DFT results

formula, symmetry, system, measured, functional, result
AuCu3-type Pt3Tm, -, -, -, DFT (r2SCAN), density 18.74 g/cm³; energy above competing phases -140 meV/atom; states at Fermi level 0.73 per eV per atom
OsMnTa2(110) surface, "Fm-3m, #225", -, -, DFT (r2SCAN), surface energy 2.57 J/m2
HgAuK, "C2/m, #12", -, -, DFT (r2SCAN), volume 27.8 Å³/atom
PbBa2GeO5(001) surface, "P21, #4", -, -, DFT (r2SCAN), surface energy 0.42 J/m2
HgCuSeCl, "Pbam, #55", -, -, hybrid DFT (HSE06), calculated band gap 1.57 eV
K2W2O7, P21/c, -, volume = 14.36 Å³/atom (diffraction), DFT (r2SCAN), volume 14.6 Å³/atom
BaSrHf2O6, Fm-3m, -, -, hybrid DFT (HSE06), calculated band gap 5.27 eV
K3TiS3, C2/m, (110) surface, -, DFT (r2SCAN), surface energy 0.30 J/m2
chalcopyrite MgSiAs2, I-42d, -, -, "the study of doping limits (r2SCAN, against HSE06's band edges)", n-type doping limit below the conduction-band bottom 0.07 eV; p-type doping limit above the valence-band top 0.04 eV; lower doping limit 0.04 eV
PbIn2Y, "P4/mmm, #123", -, -, DFT (r2SCAN), magnetic moment 0.00 μB/atom
Sn2CuY3(013) surface, "Pnma, #62", -, -, r2SCAN+rVV10, work function 3.85 eV
A15 AlNb3(211) surface, "Pm-3n, #223", -, -, r2SCAN+rVV10, work function 4.00 eV